Simulation summary

Compound; Symmetry; Theory; Mean atomic volume [Å³ per atom]; observed
NaRaSeF; P4/nmm; HSE06; 25.8; -
Ni4O5; Cmcm; r2SCAN; 8.9; -
Mn3FeO7(OH); Pm; r2SCAN; 8.8; -
ZrMnAs; P4/nmm; r2SCAN; 16.2; -
LiHfSe2; P3m1; r2SCAN; 20.1; -
MnSbO3; C2/c; PBE; 12.9; -
La3GdO4Cl4; Pmm2; r2SCAN; 19.1; -
TiReO4; Cmmm; r2SCAN; 10.8; -
K2CuSbCl6; Fm-3m; r2SCAN+rVV10; 26.3; -
DyLuS2; P4/mmm; r2SCAN; 20.1; -
C1b MnPdSb; -; r2SCAN; 20.6; volume 20.16 Å³/atom (diffraction)
Tm4Pt7Al6; Im-3m; PBE; 17.8; -